Compound & Space group & System & Functional & Remark & Result & experimental value \\
\hline
SiP & P$\bar{3}$m1 & biaxial ε$_∥$ = +2%, (0001) plane & PBEsol on HSE06 bands + SOC & - & μ$_h$ (300 K, directional average) 422.9 cm2/V·s; ⟨μ$_h$⟩ in the strained plane (300 K) 225.1 cm2/V·s; p-type carrier mobility at room temperature, perpendicular to the plane of applied strain 818.4 cm2/V·s & - \\
Pt$_2$Ti$_2$GeSi & P$\bar{4}$m2 & biaxial ε$_∥$ = +2.4%, (001) plane & PBEsol on HSE06 bands + SOC & doubtful: the result may have an error that comes from the set-up or the analysis & μ$_h$ (300 K, directional average) 101.8 cm2/V·s; ⟨μ$_h$⟩ in the strained plane (300 K) 89.38 cm2/V·s; p-type carrier mobility at room temperature, perpendicular to the plane of applied strain 126.7 cm2/V·s & - \\
Ga$_3$P$_2$As & P3m1 & - & PBEsol on HSE06 bands + SOC & - & μ$_h$ (300 K, directional average) 451.2 cm2/V·s; hole drift mobility μ$_p$ (⊥ c, T = 300 K) 616.0 cm2/V·s; mobility of holes in the c direction at room temperature 121.4 cm2/V·s; ⟨μ$_h$⟩ in the strained plane (300 K) 616.0 cm2/V·s; p-type carrier mobility at room temperature, perpendicular to the plane of applied strain 121.4 cm2/V·s & - \\
ScNaS$_2$ & R3m & - & PBEsol on HSE06 bands + SOC & - & μ$_h$ (300 K, directional average) 30.80 cm2/V·s; hole drift mobility μ$_p$ (⊥ c, T = 300 K) 43.09 cm2/V·s; mobility of holes in the c direction at room temperature 6.244 cm2/V·s & - \\
AlBNAs & R3m & biaxial ε$_∥$ = -1%, (11$\bar{2}$0) plane & PBEsol on HSE06 bands + SOC & doubtful & μ$_h$ (300 K, directional average) 301.6 cm2/V·s; ⟨μ$_h$⟩ in the strained plane (300 K) 289.4 cm2/V·s; p-type carrier mobility at room temperature, perpendicular to the plane of applied strain 326.0 cm2/V·s & - \\
RhNaS$_2$ & P$\bar{3}$m1 & - & PBEsol on HSE06 bands + SOC & - & μ$_h$ (300 K, directional average) 17.79 cm2/V·s; hole drift mobility μ$_p$ (⊥ c, T = 300 K) 21.67 cm2/V·s; mobility of holes in the c direction at room temperature 10.04 cm2/V·s & - \\
SnRhTa & F$\bar{4}$3m & biaxial ε$_∥$ = +3%, (001) plane & PBEsol on HSE06 bands + SOC & - & μ$_h$ (300 K, directional average) 102.7 cm2/V·s; ⟨μ$_h$⟩ in the strained plane (300 K) 86.22 cm2/V·s; p-type carrier mobility at room temperature, perpendicular to the plane of applied strain 135.7 cm2/V·s & - \\
TaPtGa & F-43m & +2% uniaxial strain along [110] & PBEsol on HSE06 bands + SOC & - & μ$_h$ (300 K, directional average) 277.6 cm2/V·s; hole mobility along the stress direction at room temperature 395.6 cm2/V·s; mean transverse hole mobility μ$_h$ (⊥ loading axis, T = 300 K) 218.6 cm2/V·s & - \\
chalcopyrite ZnSiP$_2$ & I$\bar{4}$2d & biaxial ε$_∥$ = +1.5%, (001) plane & PBEsol on HSE06 bands + SOC & doubtful & μ$_h$ (300 K, directional average) 565.5 cm2/V·s; p-type carrier mobility at room temperature, perpendicular to the plane of applied strain 738.8 cm2/V·s & unstrained ZnSiP2 (I-42d): hole mobility = 25 cm²/(V s) (295 K) \\
GeSi$_3$ & P$\bar{6}$m2 & biaxial ε$_∥$ = -2%, (0001) plane & PBEsol on HSE06 bands + SOC & doubtful & μ$_h$ (300 K, directional average) 3733 cm2/V·s; ⟨μ$_h$⟩ in the strained plane (300 K) 4874 cm2/V·s & - \\
TiSi3C4 & P3m1 & - & PBEsol on HSE06 bands + SOC & - & μ$_h$ (300 K, directional average) 79.65 cm2/V·s; hole drift mobility μ$_p$ (⊥ c, T = 300 K) 110.5 cm2/V·s; mobility of holes in the c direction at room temperature 17.88 cm2/V·s; hole mobility along the stress direction at room temperature 110.5 cm2/V·s; mean transverse hole mobility μ$_h$ (⊥ loading axis, T = 300 K) 64.21 cm2/V·s & - \\
Ti2Pt2SnSi & R3m & - & PBEsol on HSE06 bands + SOC & - & μ$_h$ (300 K, directional average) 69.52 cm2/V·s; hole drift mobility μ$_p$ (⊥ c, T = 300 K) 93.77 cm2/V·s; mobility of holes in the c direction at room temperature 21.03 cm2/V·s & - \\